[MACE-MPA-0 (machine-learned potential)] SrCaTe4 [No. 125]: volume = 33.9 Å³/atom
[HISS] BaScAs [No. 129]: density of states within about 0.2 eV of the Fermi level = 0.312 states/eV per atom
[r2SCAN] NiPd3Ti4 [Cm]: density of states within about 0.4 eV of the Fermi level = 1.001 states/eV per atom
[vdW-DF3-opt1] Mn2Fe2Co [R-3m], (0001) surface, 9.9 Å film: density of states within about 0.2 eV of the Fermi level = 1.357 states/eV per atom
[HSE06] SrYBS4 [No. 11], neutral B vacancy (V_B), 28-atom supercell (remark: doubtful: the moment doesn't fit the electron count, so bands are partly filled on this k-mesh): calculated widest gap near the Fermi level = 2.385 eV, calculated gap between filled and empty levels = 0.000 eV, net spin moment of the cell = 0.750 μB, largest spin moment on one atom = 0.295 μB
[DD-r2SCANH] Be3HgTe3S [No. 160]: calculated band gap = 1.85 eV
[PBEsol] LaAlGeO5 [C2/c]: energy of formation = -2.81 eV/atom
[r2SCAN+SOC] Ti4MoIr5 [No. 123] (remark: doubtful: it includes the strain energy of another functional's geometry): energy of formation = -0.78 eV/atom
[PBEsol] TiTaNb2Co8 [No. 115]: lattice constant a = 4.683 Å, lattice constant c = 6.624 Å
[PBEsol+DMFT] MgNiP [No. 129]: largest lasting moment of a d shell in the paramagnet = 0.088 μB, largest instantaneous moment of a d shell = 0.948 μB, mass enhancement of the quasiparticles = 1.253
[PBEsol] LiAg4Cu [No. 38] (remark: doubtful: the cell and its end members may not have kept one structure): energy of mixing from Ag5Cu and Li5Cu in the Amm2 structure = -67.77 meV/atom
[HISS] Fe7GaAl4 [No. 164], (10-10) slab, 7.0-Å-thick slab: calculated band gap = 0.00 eV
[HSE06] CsHg2GaSe4, film, in (001) orientation,, approximately 9 Å thick, indexed in the ordered unit cell, with Cu on the outermost Hg sites (remark: doubtful: a missing or small moment may come from starting with too little spin, or none): calculated band gap = 0.00 eV
[r2SCAN] SrCd2As2 [No. 164], In at the Cd position (In_Cd), on 1 of 12 sublattice sites: calculated widest gap near the Fermi level = 0.291 eV, calculated gap between filled and empty levels = 0.000 eV
[PET-OMAD-S (machine-learned potential)] CdZnSeTe [No. 9], (010) slab, 8.6-Å-thick slab: surface energy = 0.31 J/m2
[r2SCAN] Zr6CoSn2 [P-62m]: density of states within about 0.4 eV of the Fermi level = 0.972 states/eV per atom
[PBEsol+D3] BaInGaO4 [No. 74] (remark: doubtful: it includes the strain energy of another functional's geometry): energy of mixing from BaIn2O4 and BaGa2O4 in the Fd-3m structure = -1.708 meV/atom
[PBEsol+U] Ni3V2O8 [Cmce]: largest spin moment on one atom = 1.692 μB; vs measured: ordered moment 2.4 μB (single crystal, for Ni, 0.1 K, single-crystal neutron diffraction)
[r2SCAN] CrPd8 [No. 139], (100) slab, 4.1-Å-thick slab (remark: not the ground state; doubtful): work function = 4.52 eV
[MS1] MgB2, film, in (10-11) orientation,, ca. 11 Å thick, outermost magnesium exchanged for scandium: density of states within about 0.2 eV of the Fermi level = 0.195 states/eV per atom
[PBEsol] YAl3O6, (100) film, about 10 Å thick (on the ordered crystal's own axes), with Lu for the outermost Al: ionization energy = 2.11 eV
[r2SCAN+D3(BJ)] Cs2Ag2ZrS3Se [No. 1], neutral O interstitial defect (O_i), 36-atom supercell, elemental reference states (remark: doubtful: it includes the strain energy of another functional's geometry): defect formation energy = -1.09 eV
[HSE06] chalcopyrite AgGaTe2, Be at the Ga position (Be_Ga), on 1 of 8 sublattice sites (remark: doubtful: it includes the strain energy of another functional's geometry): substitution energy = 0.95 eV
[HSE06] Ca4Pt3Ag [R-3m]: density of states within about 0.4 eV of the Fermi level = 0.243 states/eV per atom